First-principles data

When SrPtH4 (Immm) is calculated with PET-OMat-S+D3(BJ) (machine-learned potential), the average volume per atom is 12 A^3/atom.
When Hf2Cu2GeSiSb2 (P-4m2) is calculated with PBEsol, the average volume per atom is 18 A^3/atom.
We ran PET-OMAD-S (machine-learned potential) on Sc4P2SeS (C2/c) and found that its average volume per atom is 18 A^3/atom.
When Hf6In2N (P-3m1) is calculated with PBEsol, the average volume per atom is 19 A^3/atom.
We ran PET-OMAD-S (machine-learned potential) on La2YBiTe2 (C2) and found that its average volume per atom is 32 A^3/atom.
When In3GaAl4As8 (Pm) is calculated with r2SCAN, the average volume per atom is 25 A^3/atom.
When BiVO4 (BVO) (C2) is calculated with r2SCAN, the average volume per atom is 15 A^3/atom. Experiment gives BiVO4 (Pbcn) a volume of 13.51 Å³/atom (diffraction).
We ran r2SCAN on Zr4Ti2NbBi (Amm2) and found that its average volume per atom is 21 A^3/atom.
When MgHgZnTe3 (Cm) is calculated with r²SCAN+D4, the average volume per atom is 32 A^3/atom.
We ran PBEsol on PdNiCu2 (R-3m) and found that its average volume per atom is 12 A^3/atom.
When BaCa6 (R-3) is calculated with PET-MAD-S 1.6 (machine-learned potential), the average volume per atom is 45 A^3/atom.
When Mg3ZrPt2 (Pmc21) is calculated with PBEsol, the average volume per atom is 18 A^3/atom.
We ran r2SCAN on V3W3N4 (P4mm) and found that its average volume per atom is 10 A^3/atom.
When CaFe2Si2 (I4/mmm) is calculated with PBEsol, the average volume per atom is 15 A^3/atom.
We ran PBEsol on YSc3Al4 (Im-3m) and found that its average volume per atom is 20 A^3/atom.
When Hf2VN2 (C2/m) is calculated with PBEsol, the average volume per atom is 12 A^3/atom.
We ran PET-OMat-S (machine-learned potential) on ordered Cs0.5Rb0.5Se3 (P1) and found that its average volume per atom is 37 A^3/atom.
We ran HSE06+D3(BJ) on NbSn2Se3S3 (Cm) and found that its average volume per atom is 23 A^3/atom.
We ran r2SCAN on ordered Ta0.75Nb0.25Ni (I4mm) and found that its average volume per atom is 14 A^3/atom.
We ran PET-OMAD-S (machine-learned potential) on Ag2HgBr4 (silver tetrabromomercurate) (Fmm2) and found that its average volume per atom is 31 A^3/atom.
We ran r2SCAN on Zr2SeS (Imma) and found that its average volume per atom is 19 A^3/atom.
When Ir4Ni (I4/m) is calculated with PET-OMat-S (machine-learned potential), the average volume per atom is 14 A^3/atom.
When Y6S3Te2Se4 (P1) is calculated with rev-vdW-DF2, the average volume per atom is 29 A^3/atom.
We ran HSE06 on Ba3As2Sb (P-62m) and found that its average volume per atom is 38 A^3/atom.